{"formula": "tetragonal In₄CdZnO₈", "sg": "I-4m2, No. 119", "xc": "HSE06@PBE", "theoretical widest band gap in the vicinity of the Fermi level [eV]": 2.596, "theoretical HOMO-LUMO gap [eV]": 2.596}
{"formula": "monoclinic GeSi₂O₆", "sg": "C2, No. 5", "xc": "DFT-PBE", "theoretical widest band gap in the vicinity of the Fermi level [eV]": 4.801, "theoretical HOMO-LUMO gap [eV]": 4.801}
{"formula": "monoclinic InAlHgS₂Se₂", "sg": "C2, No. 5", "case": "Ag_{Hg}, substitution level 1/5", "xc": "DFT-PBE", "theoretical widest band gap in the vicinity of the Fermi level [eV]": 1.048, "theoretical HOMO-LUMO gap [eV]": 0.000}
{"formula": "diamond cubic Si", "sg": "Fd-3m, No. 227", "experimental value": "band gap 1.1 eV (crystalline)", "xc": "WC", "theoretical widest band gap in the vicinity of the Fermi level [eV]": 0.511, "theoretical HOMO-LUMO gap [eV]": 0.511}
{"formula": "trigonal SnAl₂ZnO₆", "sg": "P-3m1, No. 164", "case": "In_{Al}, substitution level 1/8", "xc": "HSEsol", "theoretical widest band gap in the vicinity of the Fermi level [eV]": 0.314, "theoretical HOMO-LUMO gap [eV]": 0.314}
{"formula": "rhombohedral Mg₂SSe", "sg": "R3m, No. 160", "case": "Hᵢ[0], 32 atoms/cell", "xc": "DFT-r2SCAN", "theoretical widest band gap in the vicinity of the Fermi level [eV]": 1.453, "theoretical HOMO-LUMO gap [eV]": 1.453}
{"formula": "hexagonal Zn₂Ni₃O₈", "sg": "P6₃mc, No. 186", "case": "Znᵢ[0], 26 atoms/cell", "xc": "r2SCANh", "theoretical widest band gap in the vicinity of the Fermi level [eV]": 1.035, "theoretical HOMO-LUMO gap [eV]": 1.035, "total magnetic moment per cell [μB]": 2, "largest atomic spin magnetic moment [μB]": 0.936}
{"formula": "rhombohedral Pt₃PO₄F₃", "sg": "R3, No. 146", "xc": "TASK", "theoretical widest band gap in the vicinity of the Fermi level [eV]": 1.087, "theoretical HOMO-LUMO gap [eV]": 1.087}
{"formula": "WMoS3Te", "sg": "P3m1", "xc": "DFT-PBE", "theoretical widest band gap in the vicinity of the Fermi level [eV]": 0.518, "theoretical HOMO-LUMO gap [eV]": 0.518}
{"formula": "orthorhombic GaN", "sg": "Cmc2₁, No. 36", "case": "Eu_{Ga}, doped with 25% europium and biaxially strained by -1.2% in the (11-20) plane", "experimental value": "undoped GaN (2H, P63mc): band gap 3.4 eV", "xc": "DFT-HSE06", "theoretical widest band gap in the vicinity of the Fermi level [eV]": 1.746, "theoretical HOMO-LUMO gap [eV]": 1.746, "total magnetic moment per cell [μB]": 6, "largest atomic spin magnetic moment [μB]": 5.935}
{"formula": "trigonal GaAlCu₂O₄", "sg": "P-3m1, No. 164", "experimental value": "CuAl0.5Ga0.5O2 (alloy, R-3m): band gap 2.84 eV (optical absorption)", "xc": "DFT-PBE", "theoretical widest band gap in the vicinity of the Fermi level [eV]": 1.201, "theoretical HOMO-LUMO gap [eV]": 1.201}
{"formula": "tetragonal V₂MnK₂O₇", "sg": "P-42₁m, No. 113", "xc": "DFT-PBEsol", "theoretical widest band gap in the vicinity of the Fermi level [eV]": 0.963, "theoretical HOMO-LUMO gap [eV]": 0.963}
{"formula": "cubic WO₃", "sg": "Pm-3m, No. 221", "experimental value": "WO3 (γ, monoclinic I): band gap 2.6 eV (298 K)", "xc": "DFT-PBE", "theoretical widest band gap in the vicinity of the Fermi level [eV]": 0.507, "theoretical HOMO-LUMO gap [eV]": 0.507}
{"formula": "WSSe", "case": "V_{Se}[0] (site 3 of 3) in a sheet, 27 atoms/cell", "xc": "PW91", "theoretical widest band gap in the vicinity of the Fermi level [eV]": 1.177, "theoretical HOMO-LUMO gap [eV]": 1.177}
{"formula": "KO₃Cl phase II", "case": "V_{Cl}[0], 45 atoms/cell", "experimental value": "undoped KO3Cl (P21/m): band gap 8.0 eV (reflection and photoemission yield spectra)", "xc": "DFT-r2SCAN", "theoretical widest band gap in the vicinity of the Fermi level [eV]": 2.706, "theoretical HOMO-LUMO gap [eV]": 1.818}
{"formula": "rhombohedral AgYF₄", "sg": "R-3m, No. 166", "xc": "DFT-HSE06", "theoretical widest band gap in the vicinity of the Fermi level [eV]": 4.407, "theoretical HOMO-LUMO gap [eV]": 4.407}
{"formula": "monoclinic MoW₃S₆Se₂", "sg": "Pm, No. 6", "case": "Br_{S} (site 5 of 6), substitution level 1/12", "xc": "DFT-PBE", "theoretical widest band gap in the vicinity of the Fermi level [eV]": 0.435, "theoretical HOMO-LUMO gap [eV]": 0.000}
{"formula": "Si3Ge3N8", "sg": "Pm", "xc": "DFT-PBEsol", "theoretical widest band gap in the vicinity of the Fermi level [eV]": 3.235, "theoretical HOMO-LUMO gap [eV]": 3.235}
{"formula": "monoclinic CsBrF₄", "sg": "C2/m, No. 12", "xc": "HSE06@PBE", "theoretical widest band gap in the vicinity of the Fermi level [eV]": 5.024, "theoretical HOMO-LUMO gap [eV]": 5.024}
{"formula": "tetragonal GeSiC₂", "sg": "P-4m2, No. 115", "case": "Si_{C}[0], 32 atoms/cell", "xc": "DFT-HSE06", "theoretical widest band gap in the vicinity of the Fermi level [eV]": 1.619, "theoretical HOMO-LUMO gap [eV]": 1.619}
{"formula": "MgGeN2", "sg": "P3m1", "case": "neutral N vacancy (next to 1 Ge), 36-atom cell", "experimental value": "MgGeN2 (Pna21): band gap 4.28 eV (film, optical transmittance)", "xc": "vdW-DF2", "theoretical widest band gap in the vicinity of the Fermi level [eV]": 0.734, "theoretical HOMO-LUMO gap [eV]": 0.000}
{"formula": "monoclinic ScLuSi₂O₇", "sg": "C2, No. 5", "case": "Luᵢ[0], 33 atoms/cell", "xc": "DFT-r2SCAN", "theoretical widest band gap in the vicinity of the Fermi level [eV]": 3.866, "theoretical HOMO-LUMO gap [eV]": 0.428}
{"formula": "SiCO4", "sg": "C2221", "xc": "HSE06@PBE", "theoretical widest band gap in the vicinity of the Fermi level [eV]": 8.383, "theoretical HOMO-LUMO gap [eV]": 8.383}
{"formula": "monoclinic SnPb₄S₄Te", "sg": "Cm, No. 8", "xc": "DFT-HSE06", "theoretical widest band gap in the vicinity of the Fermi level [eV]": 0.561, "theoretical HOMO-LUMO gap [eV]": 0.561}
{"formula": "SiGe", "sg": "P1", "case": "C substituting for Ge (site 4 of 4), 1 in 16", "experimental value": "Si0.5Ge0.5 (alloy, amorphous): optical gap 1.45 eV (film, hydrogenated a-Si,Ge:H, about 50 at.% Ge, glow discharge, Tauc plot)", "xc": "DFT-r2SCAN", "theoretical widest band gap in the vicinity of the Fermi level [eV]": 0.636, "theoretical HOMO-LUMO gap [eV]": 0.636}
{"formula": "monoclinic BiSb₃Te₆", "sg": "Cm, No. 8", "experimental value": "BiSb3Te6 (alloy, R-3m): band gap 0.17 eV (FTIR absorption edge)", "xc": "B3LYP", "theoretical widest band gap in the vicinity of the Fermi level [eV]": 0.723, "theoretical HOMO-LUMO gap [eV]": 0.723}
{"formula": "rhombohedral Zn₂STe", "sg": "R3m, No. 160", "case": "Zn_{Te}[0], 28 atoms/cell", "experimental value": "undoped ZnS0.5Te0.5 (alloy): band gap 2.36 eV", "xc": "HSE06@PBE", "remark": "doubtful", "theoretical widest band gap in the vicinity of the Fermi level [eV]": 0.927}
{"formula": "trigonal Sn₃HfS₇Se", "sg": "P3m1, No. 156", "case": "Se_{S}[0] (site 4 of 7), 36 atoms/cell", "xc": "HSE06@PBE", "theoretical widest band gap in the vicinity of the Fermi level [eV]": 1.368, "theoretical HOMO-LUMO gap [eV]": 1.368}
{"formula": "trigonal Zn₃MgS₂Se₂", "sg": "P3m1, No. 156", "case": "Zn_{Mg}[0], 32 atoms/cell", "xc": "PBE+D4", "remark": "doubtful: the cell isn't fully relaxed", "theoretical widest band gap in the vicinity of the Fermi level [eV]": 1.405, "theoretical HOMO-LUMO gap [eV]": 1.405}
{"formula": "trigonal MoWS₂Se₂", "sg": "P3m1, No. 156", "experimental value": "MoWS2Se2 (alloy, P63/mmc): optical gap 1.74 eV (nanostructure, UV-Vis absorbance)", "xc": "HSEsol", "theoretical widest band gap in the vicinity of the Fermi level [eV]": 1.009, "theoretical HOMO-LUMO gap [eV]": 1.009}
{"formula": "BiSbSe2Te", "sg": "R3m", "experimental value": "BiSbSe2Te (alloy, R-3m): band gap 0.26 eV (5 K, onset of infrared transmittance)", "xc": "PBE+D3(BJ)", "theoretical widest band gap in the vicinity of the Fermi level [eV]": 0.352, "theoretical HOMO-LUMO gap [eV]": 0.352}
{"formula": "orthorhombic SnZr₂SrBa₂O₉", "sg": "Cmmm, No. 65", "case": "Cl_{O} (site 2 of 4), substitution level 1/18", "xc": "DFT-PBE", "theoretical widest band gap in the vicinity of the Fermi level [eV]": 2.344, "theoretical HOMO-LUMO gap [eV]": 0.000}